Simulation summary

crystal, symmetry, case, lab value, method, result
Sn2Ge3Si3, P1, "neutral Ge-on-Si antisite (next to 3 Ge and 1 Sn), 32-atom cell, from the pure elements", -, PET-MAD-S 1.6 (machine-learned potential), formation energy E_f -0.11 eV
orthorhombic HfSnO₄, "Cmmm, orthorhombic", -, -, DFT-PBEsol, cell length a 6.774 Å; b-axis length 6.825 Å; lattice constant c 3.195 Å; density 8.122 g/cm³; mean nearest-neighbor separation 2.073 Å; avg. distance from Sn to its 6 NNs 2.078 Å
trigonal Bi₃Te₂Se, "P3m1, trigonal", "neutral bismuth monovacancy (site 3 of 6), supercell size: 36 atoms", -, PBE+D3(BJ), average outward relaxation of the first-neighbor shell around the defect -0.096 Å; displacement d_max of the most displaced host atom 0.233 Å
(11-20) trigonal HgMg₃S₂Se₂ surface, "P3m1, trigonal", film 4.1 angstroms in thickness, -, HSE06@PBE, calculated Eg^dir 3.508 eV
monoclinic W₃MoS₈, "Cm, monoclinic", -, -, DFT (LDA), average electron effective mass 0.60 m_e
rock-salt ZrN, "Fm-3m, cubic", -, "a = 4.61 Å (rock salt), density = 7.3 g/cm³ (B1, X-ray)", DFT (LDA), cell length a 4.531 Å; density 7.514 g/cm³; mean nearest-neighbor separation 2.265 Å; shortest nearest-neighbor distance 2.265 Å
rock-salt TlBr, Fm-3m, "(110) surface, 9.3 Å film", bulk TlBr (Pm-3m): smallest direct gap = 3.05 eV (optical), HSE06@PBE, calculated Eg^dir 3.448 eV
rhombohedral Ca₂Pt₃O₈, "R-3m, rhombohedral", -, -, DFT-PBE, orientationally averaged effective hole mass (harmonic average) 3.080 m_e
InGaAl2S6, Cm, "(010) surface, 3.7 Å film", -, DFT-PBE, CBM depth below vacuum 3.82 eV
trigonal W₄Se₅Te₃, "P3m1, trigonal", -, -, PBE+D3(BJ), calculated max. energy gap near EF 0.583 eV; calculated energy gap between occupied and unoccupied states 0.583 eV
WMo, Cmmm, "(010) surface, 8.9 Å film", -, WC, electronic DOS in a window of about ±0.2 eV centered on the Fermi energy 0.768 states/eV per atom
zircon (ZrSiO₄), -, "(110) face, film 4.7 angstroms in thickness", -, DFT-PBE, CBM depth below vacuum 3.84 eV